DFT results

crystal, space group, system, observed, method, remark, result
Au1 Cs3 S2, "R-3c, rhombohedral", -, -, HSE06 hybrid DFT, -, calculated minimum direct energy gap 3.11 eV
Cu3 Li1 Se4 Zr1, "P-43m, cubic", -, -, HSE06 hybrid DFT, -, calculated band-gap energy 2.67 eV
Cs2CrCl4 (cesium tetrachlorochromate(II)), "Cmce, orthorhombic", -, -, PBE+U, the magnetic order is undecided, max. atomic moment 3.47 Bohr magnetons; saturation magnetic polarisation Js 0.19 T; ferromagnetic stabilization energy relative to the lowest competing magnetic order 0.0 meV per magnetic atom
Ca1 Ga4 N4, "R-3m, rhombohedral", -, -, r2SCAN meta-GGA, -, magnetic moment per atom 0.00 Bohr magnetons per atom
Cu6 Lu4 S9, "P-1, triclinic", -, -, HSE06 hybrid DFT, -, calculated band-gap energy 2.12 eV
O7 S2 Sn1, "P2_1, monoclinic", -, -, DFT (PBE), -, calculated minimum direct energy gap 4.49 eV
Al1 Mn3 O8 Tl1, "R-3m, rhombohedral", -, -, r2SCAN+rVV10, -, D_calc 4.70 g/cc; cohesive energy (E_coh) 5.17 eV atom⁻¹
O7 P2 W1, "P2_1/c, monoclinic", -, -, r2SCAN meta-GGA, -, calculated minimum direct energy gap 0.31 eV
Fe4 Li4 Mo1 O10, "C2/m, monoclinic", -, -, r2SCAN+U, -, magnetic moment per atom 0.95 Bohr magnetons per atom
tetragonal BaCu2S2, -, -, -, r2SCAN+rVV10, -, D_calc 5.81 g/cc; E_compound − E_competing phases 8 meV per atom; cohesive energy (E_coh) 4.46 eV atom⁻¹
Rb3ScF6, P21/c, -, -, r2SCAN meta-GGA, -, cell volume per atom 19.3 Å³ per atom
calcite-type SrCO3, R-3c, -, SrCO3 (Pnma): formation enthalpy -2.5291 eV/atom (298 K), r2SCAN meta-GGA, -, ΔEf -2.41 eV atom⁻¹
WF3 (tungsten trifluoride), "Pm-3m, cubic", -, -, HSE06+D3, -, calculated band-gap energy 3.34 eV
Bi (bismuth), "P-3m1, trigonal", -, Bi (R-3m): volume 35.38 Å³/atom (diffraction), r2SCAN meta-GGA, -, cell volume per atom 40.2 Å³ per atom
Ag2Fe4Se2S5, C2, -, -, r2SCAN meta-GGA, -, max. atomic moment 3.36 Bohr magnetons; saturation magnetic polarisation Js 0.00 T; ferromagnetic stabilization energy relative to the lowest competing magnetic order -506 meV per magnetic atom
La1 O6 Sb1 Ti1, "P312, trigonal", -, -, HSE06 hybrid DFT, -, calculated band-gap energy 4.76 eV
Cu1 Hg1 P1 S4, "Pc, monoclinic", -, -, r2SCAN+rVV10, -, calculated band-gap energy 1.10 eV
antiperovskite Ba3SnO, Pm-3m, -, -, HSE06 hybrid DFT, -, ΔEf -1.50 eV atom⁻¹
As2 Li9 Sb1, "I4/mmm, tetragonal", -, -, HSE06 with spin-orbit coupling, -, calculated band-gap energy 1.39 eV
B1 Ru3 Sc1, "Pm-3m, cubic", -, -, DFT (PBE), -, magnetic moment per atom 0.00 Bohr magnetons per atom
CaCu3V4O12, Im-3, "double counting: fixed, kelvin: 600", -, "PBEsol+DMFT at 600 K with a fixed double counting, paramagnetic", -, DMFT bandgap Eg in the PM phase 0.0 eV; DMFT mass enhancement 1.8; γ per formula unit (DMFT) 34.7 mJ/(mol K²); largest persistent on-site moment along one axis in the paramagnetic DMFT solution 0.4 Bohr magnetons; maximum instantaneous local moment along a single axis (DMFT) 1.61 Bohr magnetons
Mg1 Mn4 O8, "Cm, monoclinic", -, -, r2SCAN meta-GGA, -, ΔEf -2.21 eV atom⁻¹
chalcopyrite magnesium germanium phosphide, -, -, -, the RPA on the volume (on PBEsol's orbitals), -, V_RPA 21.81 Å³ per atom
F5 Fr2 Nb1 O1, "I4mm, tetragonal", -, -, r2SCAN+rVV10, -, magnetic moment per atom 0.00 Bohr magnetons per atom